* Os<sub>2</sub>HfIn (space group Fm-3m, #225): r2SCAN G 98.8 GPa, Young's modulus E 259 GPa
* Sr<sub>5</sub>Ti<sub>2</sub>O<sub>9</sub> (space group I4/mmm, #139): HSE06 calculated band gap 3.5 eV
* Fe<sub>2</sub>GaGe (space group I4/mmm, #139): r2SCAN density 7.79 g/cm^3, ΔE vs. competing phases 221 meV/atom, cohesive energy per atom 3.88 eV/atom, electronic density of states at the Fermi level N(E<sub>F</sub>) 0.63 per eV per atom
* Zr<sub>2</sub>SbP (space group P6<sub>3</sub>/mmc, #194): r2SCAN density 6.53 g/cm^3, ΔE vs. competing phases -103 meV/atom, cohesive energy per atom 5.62 eV/atom, electronic density of states at the Fermi level N(E<sub>F</sub>) 0.25 per eV per atom
* TlNbF6 (space group Fm-3m): r2SCAN+U calculated lowest direct bandgap 4.61 eV
* Mg<sub>6</sub>Bi<sub>2</sub>PN (space group Fm-3m, #225): HSE06 calculated lowest direct bandgap 1.03 eV
* NaAgMnTe<sub>2</sub> (space group P3m1, #156): r2SCAN density 5.30 g/cm^3, ΔE vs. competing phases -4 meV/atom, cohesive energy per atom 2.98 eV/atom
* Na<sub>3</sub>InO<sub>3</sub> (space group C2/m, #12): PBE volume 16 Å3/atom
* ZnAlS2Br (space group P3m1): r2SCAN+rVV10 density 3.54 g/cm^3, ΔE vs. competing phases 136 meV/atom, cohesive energy per atom 3.64 eV/atom
* NaScSe2 (space group R-3m): r2SCAN+rVV10 density 4.15 g/cm^3, ΔE vs. competing phases -143 meV/atom, cohesive energy per atom 4.54 eV/atom
* Rb<sub>2</sub>Nb<sub>2</sub>P<sub>2</sub>S<sub>11</sub> (space group P2<sub>1</sub>/m, #11): r2SCAN+rVV10 formation enthalpy -0.9 eV/atom
* PbCu<sub>3</sub>O<sub>4</sub> (space group Imma, #74): r2SCAN density 7.84 g/cm^3, ΔE vs. competing phases 32 meV/atom, cohesive energy per atom 4.07 eV/atom
* Mn<sub>2</sub>RhSb<sub>3</sub> (space group P6<sub>3</sub>22, #182): r2SCAN formation enthalpy -0.3 eV/atom
* Al(CO<sub>3</sub>)F (space group P-62c, #190): an optimally tuned hybrid calculated band gap 11.1 eV
* Fe<sub>3</sub>Br<sub>5</sub>F<sub>2</sub> (space group P2/m, #10): r2SCAN+U magnetic moment per atom 0.0 μB/atom
* Mn<sub>3</sub>TeCl<sub>4</sub> (space group P3m1, #156), transition: Curie: r2SCAN+U+rVV10 fit to orders Weiss constant from a fit to ordered spin states -147 K, magnon bandwidth from energy mapping 31 meV
* alpha-PbO<sub>2</sub>: r2SCAN+rVV10 formation enthalpy -1.0 eV/atom [lab value: formation enthalpy = -265.8 kJ/mol, or -0.9183 eV/atom (α, 298 K)]
* La<sub>3</sub>Ga (space group Pm-3m, #221), (100)-oriented surface, another termination: r2SCAN E<sub>surf</sub> 0.8 J/m^2
* La2ScAlS6 (space group Pmc2_1, no. 26), without spin polarization: PBE volume 21 Å3/atom
* SiO<sub>2</sub> (space group I4<sub>1</sub>32, #214): r2SCAN density 1.27 g/cm^3, ΔE vs. competing phases 192 meV/atom, cohesive energy per atom 6.28 eV/atom [lab value: SiO2 (phase not stated): density = 2.65 g/cm³ (crystalline), cohesive energy = 6.43 eV per atom (heats of formation)]
* (SCl<sub>2</sub>)(POCl<sub>3</sub>) (space group P2<sub>1</sub>/m, #11): r2SCAN formation enthalpy -0.8 eV/atom
* Sr<sub>12</sub>(O<sub>2</sub>)<sub>13</sub> (space group P-1, #2): r2SCAN density 4.36 g/cm^3, ΔE vs. competing phases 29 meV/atom, cohesive energy per atom 4.47 eV/atom
* RbCaSb (space group P63/mmc): r2SCAN+rVV10 density 4.12 g/cm^3, ΔE vs. competing phases 118 meV/atom, cohesive energy per atom 2.82 eV/atom
* KNa<sub>2</sub>BN<sub>2</sub> (space group I4/mmm, #139): PBE calculated lowest direct bandgap 2.20 eV
* palmierite-type Ba<sub>3</sub>V<sub>2</sub>O<sub>8</sub>: G0W0 with the Bethe-Salpeter equation (from r2SCAN) lowest direct exciton energy (G0W0+BSE) 4.22 eV, calculated exciton binding energy E<sub>b</sub> accounted for in the optical band gap 2.12 eV
* Li<sub>2</sub>BaF<sub>4</sub> (space group P2, #3), start: r²SCAN: GW (G0W0 from r2SCAN) calculated band gap 11.1 eV
* Y<sub>6</sub>CoTe<sub>2</sub> (space group Amm2, #38), treated as non-magnetic: r2SCAN formation enthalpy -0.7 eV/atom
* SrBe<sub>2</sub>N<sub>2</sub> (space group P-3m1, #164): r2SCAN+rVV10 volume 10 Å3/atom [lab value: SrBe2N2 (I4/mcm): volume = 11.93 Å³/atom (diffraction)]
* SnO<sub>2</sub> (space group P4<sub>2</sub>/nmc, #137): optB86b-vdW formation enthalpy -1.7 eV/atom [lab value: SnO2 (tetragonal, P42/mnm): formation enthalpy = -580.7 kJ/mol (298 K)]
* Ca<sub>4</sub>BiBr<sub>5</sub> (space group C2/m, #12), gap: HSE06, wavelength: 589, thickness: 500: r2SCAN+rVV10 with independent particles and HSE06's gap ε<sub>∞</sub> (IPA) 4.30
* CsMgI<sub>3</sub> (space group Pm-3m, #221): rev-vdW-DF2 formation enthalpy -1.3 eV/atom
* MnFeIr4 (space group P4/mmm), transition: Néel: PBE force theorem Weiss constant θ from force-theorem J<sub>ij</sub> -849 K, spin-wave bandwidth (magnetic force theorem) 215 meV, force-theorem magnon velocity 33.3 km s⁻¹